Simulation summary

Task: estimate the r²SCAN result for AgInS2 (space group P-4m2).
Answer: heat of formation -0.57 eV per atom

Task: estimate the r²SCAN result for ScNi2Si2 (space group I4/mmm).
Answer: heat of formation -0.81 eV per atom

Measurements on ZnS (F-43m) find a formation enthalpy of -206.1 kJ/mol.
Q: What does r2SCAN+rVV10 give for zinc sulphide (space group P4/nmm, No. 129)?
A: The heat of formation is -0.71 eV per atom.

Task: estimate the r²SCAN result for CuBeGaCl6 (space group Cc).
Answer: heat of formation -1.26 eV per atom

Q: What does PBE give for LaNiBi (space group P63/mmc)?
A: The heat of formation is -0.62 eV per atom.

Q: What does r²SCAN give for AcPtSi (space group I41md)?
A: The heat of formation is -1.18 eV per atom.

Q: What does PBEsol give for HoRhIrSi₂ (space group P4/nmm, No. 129)?
A: The heat of formation is -1.15 eV per atom.

Q: What does r2SCAN+rVV10 give for Cd(OH)2·2H2O (space group C2/m)?
A: The heat of formation is -1.05 eV per atom.

Q: What does BEEF-vdW give for Os₂Pt₂Ag (space group P3̄m1, No. 164)?
A: The heat of formation is 0.04 eV per atom.

Task: estimate the rev-vdW-DF2 result for potassium metaantimonate (space group R3̄, No. 148).
Answer: heat of formation -1.71 eV per atom

Q: What does r²SCAN give for ZrGeSi2 (space group Cmcm)?
A: The heat of formation is -0.33 eV per atom.

In experiments on MgSeO4(H2O)1 (phase not stated), the formation enthalpy is -1298.2 kJ/mol (powder, 298.15 K, solution calorimetry).
Q: What does r²SCAN give for kieserite-type MgSeO₄·H₂O?
A: The heat of formation is -1.42 eV per atom.

Q: What does r2SCAN+rVV10 give for ZnSnCl6 (space group P312)?
A: The heat of formation is -1.21 eV per atom.

Q: What does r²SCAN give for Tb₃Ni₄Cd₂ (space group R3m, No. 160)?
A: The heat of formation is -0.27 eV per atom.

In experiments on YAl3 (P63/mmc), the formation enthalpy is -186 kJ/mol (give or take 0.019, at 298 K, by high-temperature Calvet calorimetry).
Q: What does r²SCAN give for L12 yttrium trialuminide?
A: The heat of formation is -0.44 eV per atom.

Q: What does r²SCAN give for Ni₆Si₂B (space group P6̄2m, No. 189)?
A: The heat of formation is -0.47 eV per atom.